| formula | symmetry | system | theory | remark | result | measured |
|---|---|---|---|---|---|---|
| InAlP2 | P3m1 | Ga substituting for Al, 1 in 9 | HSE06@PBE | - | theoretical maximum bandgap in the neighbourhood of the Fermi energy 2.165 eV; theoretical HOMO-LUMO gap 2.165 eV | Al0.5In0.5P (alloy, F-43m): smallest direct gap = 2.61 eV (film, 6e+17 carriers per cm³, p-type cladding layer in laser structure, photoreflectance) |
| K2BiNbO6 | Fm-3m | Mo replacing Bi, 1 in 4 | RPBE | doubtful | theoretical maximum bandgap in the neighbourhood of the Fermi energy 0.227 eV | - |
| MgZnO2 | P3m1 | neutral Li interstitial, 32-atom cell | DFT (PBE) | - | theoretical maximum bandgap in the neighbourhood of the Fermi energy 1.556 eV; theoretical HOMO-LUMO gap 0.000 eV | Mg0.5Zn0.5O (alloy): band gap = 4.5 eV (film, metastable solid solution) |
| In3Al2PAs4 | Cm | - | HSE06@PBE | - | theoretical maximum bandgap in the neighbourhood of the Fermi energy 1.182 eV; theoretical HOMO-LUMO gap 1.182 eV | - |
| SnGe3Se2Te2 | R3m | - | DFT (r2SCAN) | - | theoretical maximum bandgap in the neighbourhood of the Fermi energy 0.581 eV; theoretical HOMO-LUMO gap 0.581 eV | - |
| ordered Hf0.75Zr0.25O2 | I-42m | neutral O vacancy (next to 2 Hf), 24-atom cell | PBE0 | - | theoretical maximum bandgap in the neighbourhood of the Fermi energy 3.192 eV; theoretical HOMO-LUMO gap 2.774 eV | - |
| ordered Ge1.5Si1.5N4 | Pm | - | HSE06@PBE | - | theoretical maximum bandgap in the neighbourhood of the Fermi energy 4.537 eV; theoretical HOMO-LUMO gap 4.537 eV | - |
| MgZnSi2O6 | R3 | vanadium replacing Si (site 1 of 2), 12.5% V | HSE03 | doubtful | theoretical maximum bandgap in the neighbourhood of the Fermi energy 2.946 eV | - |
| perovskite LaRhO3 | - | - | PW91 | - | theoretical maximum bandgap in the neighbourhood of the Fermi energy 0.588 eV; theoretical HOMO-LUMO gap 0.588 eV | band gap = 1.35 eV |
| MgCdSn2O6 | R3 | V substituting for Sn (site 1 of 2), 1 in 8 | r2SCAN+D3(BJ) | - | theoretical maximum bandgap in the neighbourhood of the Fermi energy 1.782 eV; theoretical HOMO-LUMO gap 0.780 eV | - |
| ordered Ga0.5Al0.5N | R3m | Sn replacing Ga (site 2 of 4), 8.33% Sn | DFT (PBEsol) | - | theoretical maximum bandgap in the neighbourhood of the Fermi energy 1.886 eV; theoretical HOMO-LUMO gap 0.000 eV | - |
| Li4AgCl5 | R-3m | - | PBE+D3 | - | theoretical maximum bandgap in the neighbourhood of the Fermi energy 3.196 eV; theoretical HOMO-LUMO gap 3.196 eV | - |
| rutile SnO2 | P42/mnm | neutral O vacancy, 24-atom cell | DFT (PBE) | - | theoretical maximum bandgap in the neighbourhood of the Fermi energy 0.983 eV; theoretical HOMO-LUMO gap 0.983 eV | undoped SnO2 (rutile, P42/mnm): band gap = 3.59 eV (direct forbidden) |
| MgZn2O3 | P3m1 | neutral Zn interstitial, 36-atom cell | PW91 | - | theoretical maximum bandgap in the neighbourhood of the Fermi energy 0.983 eV; theoretical HOMO-LUMO gap 0.983 eV | MgZn2O3 (alloy, P63mc): band gap = 3.99 eV (film, optical transmission) |
| CsBe2BO3F2 | R32 | neutral Be self-interstitial, 36-atom cell | HSE06@PBE | doubtful | theoretical maximum bandgap in the neighbourhood of the Fermi energy 3.724 eV | undoped CsBe2BO3F2 (R32): optical gap = 8.23 eV (UV absorption edge) |
| BaZrO3 | P63/mmc | N replacing O (6-fold site), 1 in 18 | PBE0+D3(BJ) | doubtful | theoretical maximum bandgap in the neighbourhood of the Fermi energy 1.984 eV | undoped BaZrO3 (Pm-3m): band gap = 4.93 eV (powder, diffuse reflectance) |
| NaBeAs | P63/mmc | B replacing Be, 1 in 8 | hybrid DFT (HSE06) | doubtful: the run may have ended in a false, metastable or unconverged electronic or spin state | theoretical maximum bandgap in the neighbourhood of the Fermi energy 0.809 eV; theoretical HOMO-LUMO gap 0.000 eV; net spin magnetization integrated over the cell 0.500 μ_B; max. atomic spin moment ms 0.132 μ_B | - |
| InGa5Al2N8 | I-4m2 | neutral interstitial Li, 32-atom cell | WC | - | theoretical maximum bandgap in the neighbourhood of the Fermi energy 1.733 eV; theoretical HOMO-LUMO gap 0.000 eV | - |
| InAl2P2As | P3m1 | Ge replacing P (next to 4 Al), 1 in 8 | PBE+D3 | - | theoretical maximum bandgap in the neighbourhood of the Fermi energy 0.800 eV; theoretical HOMO-LUMO gap 0.000 eV | - |
| Li2S | Immm | under +3.6% of biaxial strain in the (110) plane | HSE06@PBE | - | theoretical maximum bandgap in the neighbourhood of the Fermi energy 4.208 eV; theoretical HOMO-LUMO gap 4.208 eV | - |
| ordered MoS0.75Se1.25 | P3m1 | - | PBE+D3(BJ) | - | theoretical maximum bandgap in the neighbourhood of the Fermi energy 0.602 eV; theoretical HOMO-LUMO gap 0.602 eV | - |
| Cd2Zn2S3Se | P3m1 | - | hybrid DFT (HSE06) | - | theoretical maximum bandgap in the neighbourhood of the Fermi energy 1.896 eV; theoretical HOMO-LUMO gap 1.896 eV | - |
| cubic BaSnO3 | Pm-3m | Al replacing Sn, 1 in 8 | WC | - | theoretical maximum bandgap in the neighbourhood of the Fermi energy 0.452 eV; theoretical HOMO-LUMO gap 0.000 eV | BaSnO3 (cubic perovskite, Pm-3m): band gap = 2.99 eV (single crystal, 298 K, indirect, melt-grown, undoped, optical absorption) |
| Li12WMoN8 | P-4m2 | neutral N vacancy (next to 6 Li and 1 Mo), 44-atom cell | WC | - | theoretical maximum bandgap in the neighbourhood of the Fermi energy 1.347 eV; theoretical HOMO-LUMO gap 0.155 eV | - |
| ordered Hf0.25Zr0.75O2 | Amm2 | - | HSE06@PBE | - | theoretical maximum bandgap in the neighbourhood of the Fermi energy 6.180 eV; theoretical HOMO-LUMO gap 6.180 eV | - |
| PbFCl-type ZrOS | - | - | DFT (LDA) | - | theoretical maximum bandgap in the neighbourhood of the Fermi energy 0.713 eV; theoretical HOMO-LUMO gap 0.713 eV | - |
| ordered Sn1.5Ge1.5N4 | R-3m | - | DFT (PBE) | - | theoretical maximum bandgap in the neighbourhood of the Fermi energy 0.550 eV; theoretical HOMO-LUMO gap 0.550 eV | - |
| W3MoS3Se5 | P3m1 | - | DFT (PBE) | - | theoretical maximum bandgap in the neighbourhood of the Fermi energy 0.385 eV; theoretical HOMO-LUMO gap 0.385 eV | - |
| Hf3Si3N8 | R3 | neutral Si vacancy, 28-atom cell | PBE0@PBE | doubtful | theoretical maximum bandgap in the neighbourhood of the Fermi energy 2.012 eV | - |
| Ge3N4 | I-43d | neutral N vacancy, 28-atom cell | DFT (PBEsol) | - | theoretical maximum bandgap in the neighbourhood of the Fermi energy 1.055 eV; theoretical HOMO-LUMO gap 0.000 eV | - |
| Ga3SbAs2 | P3m1 | - | r2SCAN0 | - | theoretical maximum bandgap in the neighbourhood of the Fermi energy 1.056 eV; theoretical HOMO-LUMO gap 1.056 eV | - |
| HfZr2TiO8 | I-42m | - | DFT (PBEsol) | - | theoretical maximum bandgap in the neighbourhood of the Fermi energy 3.467 eV; theoretical HOMO-LUMO gap 3.467 eV | - |